We ran PW91 on CsCl-type TiZn (initialized in the CsCl-type phase) and found that its volume is 15.5 Å³/atom.
In the lab, CaO (Fm-3m) shows a volume of 13.97 Å³/atom (293 K, diffraction). When calcium oxide is calculated with MACE-MPA-0 (machine-learned potential), the volume is 14.1 Å³/atom.
When SnGe₅Se₂Te₄ [#8] (under uniaxial strain of +1% in the [001] direction) is calculated with GGA-PBE, the volume is 27.6 Å³/atom.
When CoPdNi₂ [#25] ((010) in-plane biaxial strain of -2.4%) is calculated with PET-OMat-S (machine-learned potential), the volume is 11.7 Å³/atom.
We ran GGA-PBEsol on ordered Ge₀.₅Si₀.₅O₂ [#173] and found that its volume is 16.6 Å³/atom.
When NiZnGa₂ [#164] (P = 4 GPa) is calculated with GGA-PBEsol, the volume is 14.8 Å³/atom.
When ordered Zr₀.₅Ti₀.₅CoBi [#115] is calculated with DFT-LDA, the volume is 18.1 Å³/atom.
When zinc silicon nitride [#156] (P = 4.5 GPa) is calculated with GGA-PBE, the volume is 10.5 Å³/atom.